Computed values

crystal & space group & system & functional & remark & result & measured \\
\hline
Lu4S5O & C2 & (100) surface, 14.7 Å film & r²SCAN & - & surface energy 0.71 J m-2 & - \\
TaNbCN & R3m & (11-20) surface, 6.3 Å film & PBEsol & - & mean nearest-neighbour (NN) spacing 2.087 Å; film thickness measured between the outermost atomic centers 4.758 Å; shortest interatomic distance 2.025 Å & - \\
Zr2N2ClBr & - & vanadium substituting for zirconium (site 1 of 2) in a sheet, 1 in 8 & PW91 & doubtful & net magnetic moment of the simulation cell (spin only) 1 μ_B & - \\
HfPtSe2Te2 & P3m1 & neutral hafnium vacancy defect, 24-atom cell & optB88-vdW & - & near-Fermi-level density of states (DOS, window half-width ≈ 0.4 eV) 0.336 states/eV per atom & - \\
SrCaOsH6 & F-43m & - & PW91 & - & static relative permittivity 11.8 & - \\
In3GaSe3S & P3m1 & neutral gallium-on-sulfur antisite defect, 32-atom cell & r²SCAN & doubtful: the moment doesn't fit the electron count, so bands are partly filled on this k-mesh & net magnetic moment of the simulation cell (spin only) 0.778 μ_B; largest local magnetic moment (spin contribution) 0.145 μ_B & - \\
ScInN2 & P3m1 & (11-20) surface, 7.1 Å film & PBE & - & calculated bandgap energy 1.38 eV & - \\
TiMoSe4 & P-6m2 & neutral titanium vacancy defect, 24-atom cell, from the pure elements & optB88-vdW & doubtful: it includes the strain energy of another functional's geometry & energy of formation 4.36 eV & - \\
SnGe7Si4 & P3m1 & - & PBE0 & - & calculated width of the largest electronic gap close to E_F 0.845 eV; calculated energy separation between the highest filled and lowest empty states 0.845 eV & - \\
Hf3SnC4 & P-43m & - & PBE & - & hole eff. mass (directional harmonic avg.) 0.999 mₑ; Hill shear modulus 44.70 GPa; Hill Young's modulus E_H 121.5 GPa; highest Γ-point phonon frequency of the simulation cell 686.9 cm⁻¹; mixing energy relative to HfC and SnC in the F-43m structure 63.15 meV per atom & - \\
In2GaAlO6 & P-6m2 & zinc substituting for aluminum, 1 in 4 & PBEsol & - & net magnetic moment of the simulation cell (spin only) 0.998 μ_B; largest local magnetic moment (spin contribution) 0.107 μ_B & - \\
GeSi5N8 & R-3m & neutral nitrogen vacancy defect (next to 4 Si), 28-atom cell, from the pure elements & PET-OMat-S (machine-learned potential) & - & energy of formation 4.18 eV & - \\
rock-salt MnO & Fm-3m & (110) surface, 7.9 Å film & PBE & not the ground state & net spin moment 2.37 Bohr magnetons per atom & - \\
HgZnSe2 & R3m & - & PBEsol & - & atomic volume 25.6 Å^3/atom & - \\
Na3AgO & Pm-3m & - & PBE & - & electron band mass 0.19 mₑ & - \\
InTe & P63/mmc & - & PBE+D3(BJ) & - & calculated bandgap energy 0.26 eV & InTe (P63/mmc): band gap 2.1 eV (film, 1 layer, scanning tunnelling spectroscopy) \\
KAlF4 & P4/mbm & neutral K vacancy, 24-atom cell & PBEsol & - & average outward movement of the atoms coordinating the defect site 0.272 Å; largest host-atom relaxation distance 0.293 Å & - \\
hexagonal ZnTe & P63mc & (10-10) surface, 3.8 Å film & WC & - & E_vac − E_VBM 5.45 eV & ZnTe (cubic): ionisation energy 5.76 eV (298 K, photoelectric threshold) \\
InAlO3 & R3m & (11-20) surface, 11.4 Å film & r²SCAN & - & E_vac − E_VBM 6.64 eV & - \\
neighborite (NaMgF3) & - & (001) surface, 5.4 Å film & PBEsol & - & EA 2.06 eV & - \\
GeSi7 & P1 & phosphorus substituting for silicon (site 3 of 7), 1 in 28 & PBEsol & - & substitution energy 0.13 eV & - \\
body-centered cubic K & - & (111) surface, 9.0 Å film & PBEsol & - & mean nearest-neighbour (NN) spacing 4.377 Å; film thickness measured between the outermost atomic centers 7.087 Å; shortest interatomic distance 4.320 Å & - \\
antifluorite Li2Se & - & (111) surface, 13.7 Å film & PBEsol & - & EA 1.44 eV & - \\
Mg2Br3I & P3m1 & sulfur substituting for iodine, 11.1% S & PBE+D3(BJ) & - & unit-cell parameter a 3.865 Å; lattice parameter c 12.86 Å; avg. dopant–NN distance (3 neighbors) 2.441 Å; relative variation of the volume per atom -1.345 % & - \\